## ordered CGe1.5Si1.5 (Cm, No. 8)
PET-OMAD-S (machine-learned potential) results
cell volume per atom: 15.6 Å^3/atom

## LaCuOS (lanthanum copper oxysulfide) (P4/nmm, No. 129), ε_biax = -1% in the (001) plane
PBEsol results
cell volume per atom: 16.1 Å^3/atom
observed: unstrained LaCuOS (P4/nmm): volume = 17.00 Å³/atom (diffraction)